Computed values

Compound; Space group; Case; Method; Remark; Result; measured
MoSTe3W; P3m1, trigonal; S-site P (P(S)), 1 in 4; optB88-vdW; -; calculated electronic gap between occupied and empty levels 0.000 eV; -
S4SbV; P2/m, monoclinic; nanosheet, 2 layers; PBE+D3(BJ); doubtful; WF 5.62 eV; -
epsilon-NTi2; -; -; DFT (LDA); -; density of electronic states g(E) within roughly 0.2 eV on either side of the Fermi level 0.491 states/eV per atom; -
Hg4S2SeTe3Zn2; Pm, monoclinic; -; DFT-PBEsol; -; "average bond length from Se to its 4 closest atoms 2.613 Å; average bond length from S to its 4 closest atoms 2.515 Å"; -
SrI2; Pnma; (001) surface, 12.8 Å film; DFT-PBE; -; surface formation energy 0.22 J/m^2; -
Al3As5In2; Cm, monoclinic; neutral vacancy on the In sublattice (V(In)), 30-atom cell; PBEsol+D3(BJ); doubtful; "net spin magnetic moment per cell 0.423 μB; largest local spin magnetic moment μ_spin 0.115 μB"; -
diamond cubic Si; Fd-3m, cubic; neutral vacancy (V(Si)), 32-atom cell, from the pure elements; DFT-PBE; -; E_f 3.74 eV; Si (diamond, Fd-3m): vacancy formation energy 3.85 eV
CaGa2Pb2Zr; Amm2, orthorhombic; -; DFT-PBE; -; calculated E_gap 0.00 eV; -
Mg3O5Zn2; I4/mmm, tetragonal; Zn-site In (In(Zn)), 25% In; DFT-PBEsol; doubtful; "net spin magnetic moment per cell 0.119 μB; largest local spin magnetic moment μ_spin 0.017 μB"; -
Cu2GaInSe4; I-4, tetragonal; Ga-site Cd (Cd(Ga)), 1 in 4; DFT-PBE; -; "a 5.775 Å; length of lattice vector c 11.68 Å; average distance from the dopant site to its 4 nearest neighbors 2.651 Å; relative change in mean atomic volume 1.107 %"; -
CHfNZr; P2_1/m, monoclinic; (010) face, 4.9 Å film; DFT-PBE; -; WF 3.42 eV; -
ilmenite-type MnNiO3; -; neutral vacancy on the Mn sublattice (V(Mn)), 40-atom cell; r2SCAN+rVV10; -; "net spin magnetic moment per cell 7 μB; largest local spin magnetic moment μ_spin 2.435 μB"; -
rock-salt NZr; Fm-3m, cubic; neutral N self-interstitial (N(i)), 32-atom cell, N-rich; DFT-PBEsol; -; E_f 2.99 eV; -
Bi2GeTe4; R-3m, rhombohedral; Te-site I (I(Te)) (3-fold site), 1 in 16; rev-vdW-DF2; -; "a 4.402 Å; length of lattice vector c 41.16 Å; average distance from the dopant site to its 3 nearest neighbors 3.249 Å; relative change in mean atomic volume 1.253 %"; -
BiGeSbTe4; -; neutral vacancy on the Sb sublattice (V(Sb)) in a sheet, 28-atom cell, from the pure elements; RPBE; doubtful: it includes the strain energy of another functional's geometry; E_f 0.81 eV; -
IrRh; Pmmm, orthorhombic; (110) face, 8.9 Å film; MS2; -; density of electronic states g(E) within roughly 0.2 eV on either side of the Fermi level 1.319 states/eV per atom; -
AgAl2Co; P4/mmm, tetragonal; neutral antisite Co on the Ag sublattice (Co(Ag)), 32-atom cell, from the pure elements; DFT-PBEsol; -; E_f -0.08 eV; -
Mo2S3Se; P3m1, trigonal; Se-site P (P(Se)), 1 in 4; DFT-PBEsol; -; "calculated largest spacing between adjacent energy levels near the Fermi level 0.422 eV; calculated electronic gap between occupied and empty levels 0.000 eV"; Mo2S3Se (alloy, P63/mmc): optical gap 1.79 eV (1 layer, photoluminescence)
O4TaV; Cmmm, orthorhombic; (100) face, 13.2 Å film; DFT-r2SCAN; -; magnetic moment 0.33 μ_B/atom; -
BaCl2F2Sr; Imma, orthorhombic; -; DFT-PBE; -; average bond length from Sr to its 4 closest atoms 2.509 Å; -
B2InO6V; R-3, rhombohedral; -; LDA+U; -; largest local spin magnetic moment μ_spin 1.583 μB; -
CuNi2; I4/mmm, tetragonal; (100) face, 6.2 Å film; PET-OMat-S (machine-learned potential); -; surface formation energy 2.21 J/m^2; -
NiSi4Ti; R-3m, rhombohedral; (11-20) face, 3.6 Å film; DFT-PBE; doubtful: it includes the strain energy of another functional's geometry; surface formation energy 1.41 J/m^2; -
Br4CuGa; P2/m, monoclinic; -; PET-OMat-S+D3(BJ) (machine-learned potential); -; volume 24.6 Å³/atom; -